Computed values

When Ti3FeRh2 (P4/mmm) is calculated with MS-B86bl, the formation energy per atom is -0.68 eV atom⁻¹.

We ran r²SCAN+SOC on MoReS₄ (Pmmn) (remark: doubtful: it includes the strain energy of another functional's geometry) and found that its formation energy per atom is -0.68 eV atom⁻¹.

When Nb6InSn (Pm-3) is calculated with r²SCAN, the formation energy per atom is -0.13 eV atom⁻¹.

When GaSe (P63/mmc) is calculated with HSE06 (remark: doubtful: it includes the strain energy of another functional's geometry), the formation energy per atom is -0.33 eV atom⁻¹. Experimentally, GaSe (phase not stated) has a formation enthalpy of -38.5 kcal/mol (298 K).

When Co₂AuCu₂In (P3m1) is calculated with MS-B86bl (remark: doubtful: it includes the strain energy of another functional's geometry), the formation energy per atom is 0.14 eV atom⁻¹.

We ran PBEsol on cadmium titanium oxide (Pmc2₁) and found that its formation energy per atom is -2.34 eV atom⁻¹. In experiments on CdTiO3 (R-3), the formation enthalpy is -1231 kJ/mol (298 K, Barin's thermochemical tables).

We ran SevenNet-l3i5 (machine-learned potential) on La₄NiAg₂Ga (R-3m) and found that its formation energy per atom is -0.33 eV atom⁻¹.

When Co₂ScO₆ (P-31m) is calculated with r²SCAN, the formation energy per atom is -1.75 eV atom⁻¹.

When In3Al3As2Sb4 (P3m1) is calculated with r²SCAN+D4 (remark: doubtful: it includes the strain energy of another functional's geometry), the formation energy per atom is -0.26 eV atom⁻¹.

We ran PET-OMat-S (machine-learned potential) on Zn₂Cd₃S₃Se₂ (R3m) and found that its formation energy per atom is -0.65 eV atom⁻¹.

When La₂ScO₂ (I4/mmm) is calculated with LDA (remark: doubtful: it relaxed to a cell whose proportions differ from the given one's by over 8%), the formation energy per atom is -2.14 eV atom⁻¹.

We ran AM05 on ZnGa₂SnO₆ (R3) (remark: doubtful: it includes the strain energy of another functional's geometry) and found that its formation energy per atom is -1.78 eV atom⁻¹.